DFT results

DFT (PBE) run on hexagonal InMo3Te3 [No. 176], -1% uniaxial strain along [11-20] finished: lowest optical phonon at the zone centre (negative if imaginary) = 29.84 cm⁻¹
MACE-MPA-0 (machine-learned potential) run on tetragonal HfMnLa2O6 [No. 123], at 1.5 GPa finished: volume = 13 Å³/atom
r2SCAN+D3(BJ)-ATM run on gallium mononitride (remark: without LO-TO splitting) finished: highest zone-center phonon frequency = 702 cm-1; vs experiment: highest zone-centre phonon 692 cm⁻¹ (300 K, inelastic x-ray scattering)
MACE-MPA-0 (machine-learned potential) run on trigonal Sn3AgAu2 [No. 164] finished: formation energy = -0.1 eV/atom
PBE+D3(BJ) run on trigonal AlBP2 [No. 164], at 8 GPa finished: change in volume = -11.83 %
DFT (PBEsol) run on InPO4 [Pnma], -1.2% uniaxial strain along [010] finished: energy relative to the unstrained cell = 0.871 meV/atom, uniaxial stress, positive in tension = -1.572 GPa
LAK run on β-quartz germanium(IV) oxide (remark: doubtful: it includes the strain energy of another functional's geometry) finished: energy relative to the P63/mmc structure = -75.79 meV/atom
r2SCAN meta-GGA run on orthorhombic PbGe2SiO8 [No. 65], on the lattice of SnGe2SiO8 finished: calculated band gap = 1.8 eV